Computed values

- calcium magnesium silver nitride CaMgAgN (F-43m, cubic): PET-OMat-S (machine-learned potential) volume 17.8 Å³/atom
- yttrium nickel arsenide Y2Ni12As7 (P-6, hexagonal), biaxially strained by +2% in the (0001) plane: PET-OMat-S (machine-learned potential) volume 14.1 Å³/atom
- PbMg4SeTe4 (R3m, rhombohedral): LDA volume 33.4 Å³/atom
- CSiO4 (I41md): r²SCAN volume 9.5 Å³/atom
- Nb3ZrO8 (Cmmm): GGA-PBEsol volume 10.3 Å³/atom
- bismuth aluminum oxide BiAlO3 (R3m, rhombohedral): GGA-PBE volume 11.6 Å³/atom
- CdGeN2 (P3m1): GGA-PBE volume 14.0 Å³/atom
- LiCoO2 (lithium cobalt dioxide) (P4/mmm, tetragonal): PET-OMat-S (machine-learned potential) volume 8.5 Å³/atom [experiment: LiCoO2 (R-3m): volume 8.06 Å³/atom (diffraction)]
- Al3P2As (C2221, orthorhombic): GGA-PBEsol volume 21.2 Å³/atom
- Au-Cu-Sn compound AuCuSn2 (P-3m1, trigonal), uniaxial strain ε = -1.5% along [0001]: PET-OMAD-S (machine-learned potential) volume 20.2 Å³/atom
- Pd2Ni2SiGe3 (Pm): PET-OMat-S (machine-learned potential) volume 14.8 Å³/atom
- Re-Fe-Pt-Ni compound ReFePtNi (Pmmm, orthorhombic): SevenNet-l3i5 (machine-learned potential) (remark: not the ground state; doubtful: it relaxed to a cell whose proportions differ from the given one's by over 8%) volume 13.0 Å³/atom
- tantalum niobium carbide TaNbC2 (P-6, hexagonal), biaxially strained by +0.8% in the (0001) plane: GGA-PBEsol (remark: doubtful: the cells may differ in a second way, such as a distortion that only some of them made, so their differences needn't come from the stated change) volume 12.0 Å³/atom
- rubidium strontium iron oxide RbSrFeO3 (Cmce, orthorhombic): PBE+U volume 17.6 Å³/atom
- cadmium nickel chromium oxide CdNiCr2O6 (P1, triclinic): PBE+U volume 10.9 Å³/atom
- rock-salt carborundum (Fm-3m, cubic): MS2 volume 8.2 Å³/atom [experiment: SiC (R3m): volume 10.33 Å³/atom (diffraction)]